compound; symmetry; case; functional; cell volume per atom [Å^3/atom]; experimental value
Ti2PN; P4/mmm; -; DFT (PBE); 12.7; -
L12 ScAl3; #221; -; DFT (PBEsol); 16.9; -
Pd3Cu3Sn2; #160; -; DFT (PBE); 15.6; -
Li5In4; P-3m1; +2.4% uniaxial strain along [11-20]; DFT (PBEsol); 19.0; -
VPtTe4; #10; ε_biax = -1.5% in the (100) plane; PBE+D3(BJ); 24.3; -
TaRuRhCo; Pmmm; at 7.5 GPa; PET-OMat-S (machine-learned potential); 13.5; -
AlPO4; I-4; -; PET-MAD-S 1.6 (machine-learned potential); 15.5; volume = 12.94 Å³/atom (diffraction)
Cd3Sb2; Pn-3m; -; DFT (PBEsol); 29.8; -
Al5NP3As; #44; -; DFT (PBEsol); 18.3; -
TaNbMo2P4; Imm2; -; PET-OMat-S (machine-learned potential); 15.2; -
CoCr2O4; #216; ε_biax = -1.5% in the (111) plane; DFT (PBE); 10.3; unstrained CoCr2O4 (Fd-3m): volume = 10.34 Å³/atom (diffraction)
KLaHfNbO6; #216; -; DFT (PBEsol); 13.3; -
IrPd2Au3; C2/m; -; DFT (PBEsol); 15.8; -
NiRuAl2; #123; -; DFT (r2SCAN); 12.6; -
spinel CoGa2O4; -; +2% uniaxial deformation along [110]; DFT (PBE); 10.8; -
AlN; -; -; MEAM (force field); 10.4; volume = 10.43 Å³/atom (diffraction)
α-Y; -; +1.5% uniaxial deformation along [11-20]; MEAM (force field); 33.4; unstrained Y (P63/mmc): volume = 33.79 Å³/atom (diffraction)
Pb3HfTiO7; #107; -; MACE-MPA-0 (machine-learned potential); 14.7; -
CrMnCl6; R3; -; rev-vdW-DF2; 22.0; -
GaAlNP; P3m1; +1% biaxial strain in the (0001) plane; DFT (PBE); 16.0; -
AuIn8Sb; #21; -; DFT (PBEsol); 26.1; -
AgNaO; P4/mmm; -; revPBE; 17.1; AgNaO (I-4m2): volume = 17.37 Å³/atom (diffraction)
Al6InN7; #166; -; DFT (PBEsol); 8.9; -
CuPt-ordered In0.5Ga0.5P; #160; ε_biax = +1% in the (0001) plane; DFT (PBE); 24.0; -
CuAlGeSe4; I-4; +2% biaxial strain in the (100) plane; PET-MAD-S 1.6 (machine-learned potential); 23.9; -
CuPt-ordered Ga0.5Al0.5As; -; -; PET-MAD-S 1.6 (machine-learned potential); 22.9; -
Sn2Cd4Se3Te3; #8; -; MACE-MPA-0 (machine-learned potential); 28.0; -
GaAs; -; -0.8% uniaxial deformation along [110]; GFN1-xTB (tight binding); 24.0; unstrained GaAs (F-43m): volume = 22.59 Å³/atom (diffraction)
Ti2TaMoAl12; #123; -; DFT (r2SCAN); 15.4; -
CdI2-type PtSe2; -; ε_biax = +1.2% in the (0001) plane; PBE+D3(BJ); 19.9; unstrained PtSe2 (P-3m1): volume = 20.18 Å³/atom (diffraction)
moncheite (PtTe2); -; -; PBE+D3(BJ); 24.1; volume = 24.43 Å³/atom (diffraction)
HgZnOSe; #156; -; DFT (PBEsol); 18.8; -